Computed values

According to PET-OMAD-S (machine-learned potential), orthorhombic palladium monosilicide has a mean atomic volume of 14.5 Å3/atom. In experiments on PdSi (Pnma), the volume is 14.51 Å³/atom (diffraction). According to PET-OMat-S+D3(BJ) (machine-learned potential), InS [C2/m] has a mean atomic volume of 22.4 Å3/atom. Measurements on InS (Pnnm) find a volume of 23.29 Å³/atom (diffraction). At the PBEsol level, GaInP2 [Pm] shows a mean atomic volume of 22.6 Å3/atom. At the PBEsol level, orthorhombic LaInO3 [Pnma] shows a mean atomic volume of 13.9 Å3/atom. Measurements on it find a volume of 13.97 Å³/atom (295 K, diffraction). At the PBE level, monoclinic ordered Si0.5Ge0.5 [Cm, #8] shows a mean atomic volume of 22.4 Å3/atom. At the PBEsol level, monoclinic AgIn [Pm, #6] shows a mean atomic volume of 20.0 Å3/atom. At the SevenNet-l3i5 (machine-learned potential) level, tetragonal RuNiSi4 [P4/mmm, #123] (remark: doubtful: it relaxed to a cell whose proportions differ from the given one's by over 8%) shows a mean atomic volume of 14.2 Å3/atom. At the PET-MAD-S 1.6 (machine-learned potential) level, orthorhombic ordered W0.5Mo0.5Si2 [Cmme, #67] shows a mean atomic volume of 13.3 Å3/atom.